First-principles data

Calculations on Sn3ZnSe4 (space group R-3m) with DFT-PBEsol yield a density of states within about 0.2 eV of the Fermi level of 0.100 states/eV per atom.

With PET-OMat-S (machine-learned potential), we obtain for Y3Sb2Bi (space group #164) an elastic constant C44 of 43.69 GPa, a Poisson's ratio (Hill average) of 0.273, a longitudinal speed of sound in a polycrystal of 3.790 km/s, a transverse speed of sound in a polycrystal of 2.117 km/s and an elastic Debye temperature of 224.5 K.

With DFT-r2SCAN, we obtain for NaBaHgBi (space group #216) a mean electron mass of 0.19 m_e.

With PET-OMat-S (machine-learned potential), we obtain for BaSb3 (space group #14) (at 2 GPa) a volume of 34.1 Å³/atom.

Calculations on Fe3ZnGe2 (space group #191) with PET-OMat-S (machine-learned potential) yield a volume of 14.6 Å³/atom.

With DFT-r2SCAN, we obtain for Ca2SO (space group #51) a density of 2.886 g/cm³, a mean distance to the nearest neighbour of 2.564 Å, a lattice constant a of 6.412 Å, a lattice constant b of 3.643 Å, a lattice constant c of 6.318 Å and a mean distance from the Ca site to its 6 nearest neighbours of 2.651 Å.

Calculations on CaCu2SiSe3Te (space group #38) (Cm ordering, 41% unlike pairs) with DFT-PBEsol yield an energy of formation of -0.58 eV/atom.

In experiments on unstrained In2Si2O7 (C2/m), the volume is 11.89 Å³/atom (300 K, diffraction). With DFT-r2SCAN, we obtain for In2Si2O7 (space group Fd-3m) (-1% biaxial strain in the (001) plane) a volume of 9.4 Å³/atom.

Calculations on TiCo (space group #221) (under uniaxial strain of -1.2% in the [111] direction) with WC yield a volume of 12.7 Å³/atom.

Calculations on ZrTiS4 (space group C2/m) with HSE06+D3(BJ) yield a computed band gap of 1.08 eV.

Calculations on SbN9 (space group R-3) (at 2 GPa) with rev-vdW-DF2 yield a computed smallest direct gap of 2.377 eV.

Calculations on GaBPAs (space group #25) with DFT-r2SCAN yield a hole mass (harmonic mean over directions) of 0.216 m_e.